DFT results

compound	space group	observed	method	volume [Å³ per atom]
VMo<sub>3</sub>Se<sub>8</sub>	P-6m2	-	r2SCAN+rVV10	20.7
(NH<sub>4</sub>)<sub>2</sub>VO(P<sub>2</sub>O<sub>7</sub>)	P4bm	-	r2SCAN+U+rVV10	9.2
SrMnInCl<sub>5</sub>	C2/c	-	r2SCAN+U+rVV10	31.1
Rb<sub>2</sub>TlPuCl<sub>6</sub>	P2<sub>1</sub>/c	-	r2SCAN+U	34.6
Ba<sub>2</sub>NiZrS<sub>5</sub>	Cmc2<sub>1</sub>	-	r2SCAN+rVV10	24.4
Sr2PbS3	Immm	-	r2SCAN+rVV10	26.9
Cs<sub>2</sub>Mn<sub>3</sub>Te<sub>4</sub>	Ibam	volume 35.18 Å³/atom (108 K, diffraction)	r2SCAN+rVV10	34.7
C<sub>18</sub>H<sub>15</sub>Cl<sub>2</sub>NO<sub>3</sub>	P-1	-	r2SCAN+rVV10	10.4
Ti<sub>3</sub>Fe<sub>2</sub>Pd	P4/mmm	-	r²SCAN	14.2
Sr<sub>2</sub>SnSi	Amm2	-	r²SCAN	31.4
Ta<sub>3</sub>NbGe<sub>2</sub>C<sub>2</sub>	P3m1	-	r²SCAN	14.2
NaErP2S6	P-1	-	r²SCAN	22.4
Mg<sub>4</sub>PtZn	F-43m	-	r²SCAN	18.8
C<sub>24</sub>H<sub>26</sub>N<sub>2</sub>O<sub>14</sub>Zn<sub>2</sub>	P-1	-	r2SCAN+rVV10	9.2
C12H24N10O8Zn	P-1	-	r2SCAN+rVV10	9.0
rhombohedral CsIrS2	R-3m, rhombohedral	-	r²SCAN	22.4
Ra<sub>2</sub>CaPtO<sub>6</sub>	Fm-3m	-	r²SCAN	15.2
Y<sub>5</sub>Sn<sub>2</sub>Bi<sub>2</sub>	Cmce	-	r2SCAN+rVV10	28.9
Sn<sub>2</sub>I<sub>3</sub>Cl	C2/m	-	r2SCAN+rVV10	36.6
Mn<sub>3</sub>CoP<sub>4</sub>	Pm	-	r²SCAN	12.1
Nb<sub>6</sub>VMo	I4/mmm	-	r²SCAN	17.2
Pb<sub>4</sub>SeS<sub>3</sub>	Cmmm	-	r2SCAN+rVV10	26.9
Rb<sub>2</sub>BaPaS<sub>4</sub>	P2/m	-	r2SCAN+rVV10	31.2
CaAs2	Cmcm	-	r²SCAN	22.4